Computed values

With GFN1-xTB (tight binding), we obtain for ordered Ge0.5Si0.5C [R3m] (-1% biaxial strain in the (11-20) plane) a V/N of 12 Å³ per atom.
With PBE+D3(BJ), we obtain for GaLiSSe [P-3m1] (remark: doubtful: the cell's symmetry or starting geometry may have kept it from a lower structure) a near-Fermi-level density of states (DOS, window half-width ≈ 0.2 eV) of 0.852 states/eV per atom.
With GGA-PBE, we obtain for the ruthenium bismuth oxide RuBiO3 [Pm-3m] a net spin moment of 0.2 μ_B/atom.
Calculations on Al7PAs6 [R3m] (+2.4% uniaxial strain along [0001]) with GGA-PBE yield a calculated electronic band gap of 1.4 eV.
Calculations on ZrO2 [P42/nmc] (-3% biaxial strain in the (110) plane) with GW (G₀W₀@PBE) yield a calculated minimum vertical band gap of 5.338 eV. Experiment gives ZrO2 (tetragonal, P42/nmc) a smallest direct gap of 5.87 eV (film, nanostructure, 5 nm layers in Al2O3 nanolaminate, Al2O3 absorption subtracted, optical transmission and reflection).
Calculations on Zr2Si4C5 [R-3m] with DFT-LDA yield a calculated electronic band gap of 0.0 eV.
With PBE+D3(BJ), we obtain for SiZr2GeO8 [Pmm2] (at 0.5 GPa) an electron band mass of 0.36 mₑ.
Calculations on Y3GaO6 [R3] with MACE-MPA-0+D3(BJ) (machine-learned potential) yield a lowest q = 0 optical phonon frequency ν_opt (minus sign if imaginary) of 143.9 1/cm.
Calculations on anatase TiO2 [I4_1/amd] (+3% biaxial strain in the (100) plane) with PET-OMAD-S (machine-learned potential) yield a ΔE vs. the undeformed cell of 16.55 meV/atom and an average of the two in-plane principal stresses (tension taken as positive) of 7.243 GPa.
With r²SCAN+rVV10, we obtain for AlB5As6 [Amm2] (at 2 GPa) (remark: doubtful) a near-Fermi-level density of states (DOS, window half-width ≈ 0.4 eV) of 0.077 states/eV per atom.
Calculations on ordered W0.875Mo0.125 [C2/m] (+1.2% biaxial strain in the (001) plane) with SCAN yield a calculated electronic band gap of 0.0 eV.
With GGA-PBEsol, we obtain for K2Ag2SiGeO6 [C2] a calculated electronic band gap of 1.2 eV.
With r²SCAN, we obtain for the tantalum oxide Ta2O5 [Pmm2] (+1.5% shear strain between [001] and [100]) an electron band mass of 0.59 mₑ.
With GFN1-xTB (tight binding), we obtain for ordered Ge0.125Si0.875 [P-4m2] (-2% biaxial strain in the (001) plane) a ΔE vs. the undeformed cell of 7.457 meV/atom and an average of the two in-plane principal stresses (tension taken as positive) of -2.752 GPa.
Calculations on Al2InPAs2 [Imm2] with GGA-PBE (remark: doubtful) yield a direction-averaged optical dielectric constant of 10.25 and a static refractive index n(0) averaged over directions of 3.202.
With GFN1-xTB (tight binding), we obtain for In5AlP4As2 [P3m1] (-1% biaxial strain in the (0001) plane) a ΔE vs. the undeformed cell of 1.900 meV/atom and an average of the two in-plane principal stresses (tension taken as positive) of -1.193 GPa.
Calculations on InAlO3 [R32] with MACE-MPA-0 (machine-learned potential) yield a lowest q = 0 optical phonon frequency ν_opt (minus sign if imaginary) of 148.4 1/cm.
Calculations on GeSi3 [P2/m] (-2.4% biaxial strain in the (100) plane, other dimensions held) with GGA-PBEsol (remark: without LO-TO splitting) yield a highest-frequency Γ mode without LO–TO splitting of 516 1/cm. Experiment gives Si0.75Ge0.25 (diamond-type random alloy, Fd-3m) a highest zone-centre phonon of 502 cm⁻¹ (film, 300 K, Raman scattering).
Calculations on the cobalt silicide Co2Si [P6_3/mmc] (at 16 GPa) with GFN1-xTB (tight binding) yield a V/N of 10 Å³ per atom. When Co2Si (Pnma) at ambient pressure is measured, the volume is 10.89 Å³/atom (diffraction).
Calculations on the magnesium lithium phosphide MgLiP [Pnma] with GGA-PBE yield a theoretical density of 2.169 g/cm3, a nearest-neighbor distance averaged over all atoms of 2.549 Å, an a-axis lattice constant of 6.512 Å, a lattice constant b of 3.873 Å, a unit-cell edge length c of 7.553 Å and a mean Li-site bond distance (CN = 4) of 2.510 Å.
With DFT-LDA, we obtain for Ge2SbS2I3 [Cmcm] (at 1 GPa) an electron band mass of 0.20 mₑ.
With HSE06@PBE, we obtain for ZnO [F-43m] a calculated electronic band gap of 2.4 eV. Experimentally, ZnO (F-43m) has a band gap of 3.27 eV (zinc blende).
With PBE+D3(BJ), we obtain for Ga3AlP2Sb2 [Pmm2] (remark: doubtful: it includes the strain energy of another functional's geometry) a formation energy per atom of -0.2 eV per atom.
With PET-OMAD-S (machine-learned potential), we obtain for ilmenite-type LiAsO3 (-1.6% biaxial strain in the (0001) plane) a ΔE vs. the undeformed cell of 6.427 meV/atom and an average of the two in-plane principal stresses (tension taken as positive) of -6.727 GPa.